Compound & Symmetry & System & Functional & Remark & Result & observed \\
\hline
Ba2Ag4CuGe3 & P-4m2 & +0.5% biaxial strain in the (001) plane & r2SCAN & - & calculated electronic band gap 0.00 eV & - \\
AgLa5S8 & #82 & +0.8% (100) biaxial strain & HSE06 & doubtful & harmonic mean of the directional hole effective masses 1.097 m_e & - \\
ordered In0.75Al0.25Sb0.25P0.5As0.25 & #46 & +1% (001) biaxial strain & TASK & - & calculated Eg^dir 1.028 eV & - \\
AlAg2Ti3 & #123 & - & r2SCAN & - & bulk modulus B 121 GPa & - \\
SnNiRu2 & #123 & - & LDA & - & Debye temperature from elastic constants 432.3 K & - \\
KF5 & #141 & - & optB88-vdW & - & enthalpy of formation -1.24 eV per atom & - \\
Ni3Co7 & #12 & - & SevenNet-l3i5 (machine-learned potential) & - & lowest optical phonon frequency at Γ (imaginary shown as negative) 108.9 cm⁻¹ & - \\
MgCdTe2 & Amm2 & - & SOGGA & - & strong optical absorption onset E_onset at 10 μm⁻¹ 2.513 eV; optical reflectivity at a wavelength of 589 nm 27.52 %; refractive index at 589 nm 3.196; extinction coefficient at 589 nm 0.182; refractive index at 193 nm 1.135; extinction coefficient at 193 nm 2.462 & - \\
TiAg2BaSSe3 & #8 & - & r2SCAN & - & CBM effective mass 0.75 m_e & - \\
LiAuMn & #107 & - & PBEsol & - & average DOS within approximately ±0.2 eV of the Fermi level 0.373 states/eV per atom; Fermi velocity averaged over the Fermi surface 5.687 10⁵ m/s; spin polarization near the Fermi level -22.97 %; C11 77.59 GPa; C12 90.29 GPa; C13 61.66 GPa & - \\
MoV2O8 & #35 & - & r2SCAN & - & volume 13.0 Å³ per atom & volume = 13.18 Å³/atom (diffraction) \\
K2Cu & P6/mmm & - & AM05 & - & volume 33.5 Å³ per atom & - \\